Ni5Al3 intermetallic [Cmmm] by HSE06 => V/N 11 Å3/atom
K2ZrRuO6 [Fm-3m] by MACE-MPA-0 (machine-learned potential) => polycrystalline shear modulus in the Voigt-Reuss-Hill approximation 74.74 GPa, VRH Young's modulus 190.7 GPa, C11 290.8 GPa, C12 67.17 GPa, C44 56.78 GPa, ν_VRH 0.276
ScSbS [P4/nmm] by SOGGA => compression modulus 69 GPa
Pd3Zn2Al intermetallic [Cmmm] by SOGGA => N(E) within ~0.2 eV of EF 0.384 states/eV per atom
Ta6VCr2Co3 intermetallic [Immm] by r²SCAN+rVV10 (remark: doubtful) => N(E) within ~0.4 eV of EF 0.647 states/eV per atom, DOS spin polarization near EF 45.39 %, largest single-site spin moment (m_max) 1.345 μ_B
zinc-blende ZnS [F-43m], +1% uniaxial strain along [001] by PBEsol+U+D3(BJ)-ATM (remark: without LO-TO splitting) => highest-frequency Γ mode without LO–TO splitting 295 cm^-1; vs experiment: unstrained ZnS (F-43m): highest zone-centre phonon = 277 cm⁻¹ (Raman scattering at room temperature)
SrCF [C2/m] by SevenNet-0+D3(BJ) (machine-learned potential) => E_f -2.0 eV/atom
BaPb3Se4 (barium lead selenide) [Cmmm] by HSE06 => calculated minimum direct energy gap 1.294 eV
TaSnSe2 (tantalum tin selenide) [P-6m2] by r²SCAN => unit-cell parameter a 3.437 Å, length of lattice vector c 9.251 Å, mass per unit volume 8.028 g/cm³, mean nearest-neighbour (NN) spacing 2.682 Å, average nearest-neighbor distance around Sn (CN = 2) 2.964 Å
TiRu3 intermetallic [Pm-3m] by r²SCAN => mass per unit volume 10.38 g/cm³, mean nearest-neighbour (NN) spacing 2.708 Å, unit-cell parameter a 3.830 Å, mean distance d_avg of the 12 nearest atoms from the Ru site 2.708 Å
Cd2Zn3S4Se [Imm2] by Stillinger-Weber (force field) (remark: without LO-TO splitting) => highest-frequency Γ mode without LO–TO splitting 450 cm^-1
CdZn2S2Se [I-4m2], at 3 GPa by r²SCAN => direction-averaged lattice contribution to the thermal conductivity at 300 K 10.84 W m-1 K-1, κL (⊥ c, 300 K) 12.27 W m-1 K-1, orientation-averaged phonon thermal conductivity at 300 K for isotopically pure material 11.29 W m-1 K-1
BaScMg2In2 intermetallic [P-3m1] by r²SCAN => phonon resistivity ρph perpendicular to c at T = 300 K 41.44 micro-ohm cm, phonon-limited resistivity along the c axis at 300 K 124.9 micro-ohm cm, total EPC strength λ 0.454, electron mean free path at 300 K 4.792 nm
Cu3Sn4 [C2/m], +1.12% shear strain between [100] and [010] by r²SCAN => mean nearest-neighbour (NN) spacing 2.666 Å, minimum distance from Cu to its nearest neighbors 2.647 Å, maximum distance from Cu to its first-shell neighbors 2.837 Å
ZrScFePd intermetallic [I4/mmm] by HSEsol (remark: doubtful) => highest zone-center phonon frequency of the computed cell 252.0 cm^-1, excess enthalpy over a mechanical mixture of P4/mmm Zr2FePd and P4/mmm Sc2FePd -50.78 meV atom⁻¹
CaLiLuIn intermetallic [F-43m] by r²SCAN => V/N 26 Å3/atom